Calculated properties

At the LDA (VWN) level, W shows an electronic DOS in a window of about ±0.2 eV centered on the Fermi energy of 0.473 states/eV per atom and a mean Fermi velocity ⟨v_F⟩ of 8.055 10⁵ m/s.
At the WC level, β1-Ni3Si (+2% (001) biaxial strain) (remark: doubtful) shows an electronic DOS in a window of about ±0.2 eV centered on the Fermi energy of 0.455 states/eV per atom.
According to DFT (LDA), CoCu3Al3 [R3m, no. 160] has an electronic DOS in a window of about ±0.2 eV centered on the Fermi energy of 0.520 states/eV per atom, a degree of spin polarisation around E_F of -6.86 % and a largest atomic spin magnetic moment of 0.427 μB.
At the DFT (r2SCAN) level, Co2ZrSi2 [I4/mmm] shows an electronic DOS in a window of about ±0.2 eV centered on the Fermi energy of 0.437 states/eV per atom.
According to DFT (LDA), Au3Ge [Fm-3m, no. 225] (under an applied pressure of 5 GPa) (remark: doubtful: the result may owe much to the strain of another method's geometry) has an electronic DOS in a window of about ±0.2 eV centered on the Fermi energy of 0.187 states/eV per atom and a mean Fermi velocity ⟨v_F⟩ of 11.66 10⁵ m/s.
At the rSCAN level, AuAl [Cmmm, no. 65] shows an electronic DOS in a window of about ±0.2 eV centered on the Fermi energy of 0.200 states/eV per atom and a mean Fermi velocity ⟨v_F⟩ of 13.67 10⁵ m/s.
At the DFT (PBEsol) level, HfZrN2 [P4/mmm] (at 3 GPa) shows an electronic DOS in a window of about ±0.2 eV centered on the Fermi energy of 0.303 states/eV per atom and a mean Fermi velocity ⟨v_F⟩ of 10.23 10⁵ m/s.
At the PBE+D3(BJ) level, TaSSe [P-6m2] (on the lattice of MoSSe) shows an electronic DOS in a window of about ±0.2 eV centered on the Fermi energy of 0.910 states/eV per atom.
At the PBE+D3(BJ) level, 1T-TaS2 shows an electronic DOS in a window of about ±0.2 eV centered on the Fermi energy of 0.465 states/eV per atom, a mean Fermi velocity ⟨v_F⟩ of 5.598 10⁵ m/s, an intraband plasma frequency ω_p (isotropic average) of 4.845 eV, a Drude plasma frequency for light polarized in the basal plane of 5.661 eV, an ω_p ∥ c of 2.520 eV and a direction-averaged resistivity scaling figure of merit (ρ_0λ) of 12.69 10⁻¹⁶ Ω m². When TaS2 (P63/mmc) is measured, the plasma energy is 2.98 eV (roughly, in the basal plane, from the integrated optical conductivity, on a single crystal) and the plasma energy is 2.98 eV (single crystal, in the basal plane, in-plane reflectivity).
According to DFT (PBEsol), shandite-type Rh3Pb2Se2 (under an applied pressure of 8 GPa) has an electronic DOS in a window of about ±0.2 eV centered on the Fermi energy of 0.446 states/eV per atom and a temperature of fusion (T_fus) of 1220 K. In the lab, Rh3Pb2Se2 (R-3m) at ambient pressure shows a melting point of 1121 K (powder, DTA peak in sealed silica ampoule).
At the DFT (PBE) level, TiWCN [P3m1, no. 156] (-1% [0001] uniaxial strain) shows an electronic DOS in a window of about ±0.2 eV centered on the Fermi energy of 0.342 states/eV per atom, a mean Fermi velocity ⟨v_F⟩ of 2.361 10⁵ m/s, a degree of spin polarisation around E_F of -8.24 % and a largest atomic spin magnetic moment of 0.406 μB.
According to DFT (PBEsol), Cr3InN [Pm-3m] has an electronic DOS in a window of about ±0.2 eV centered on the Fermi energy of 1.121 states/eV per atom, a G_VRH of 125.2 GPa, a Hill Young's modulus E_H of 320.7 GPa, a C11 of 454.5 GPa, a C12 of 137.8 GPa and a C44 of 107.0 GPa.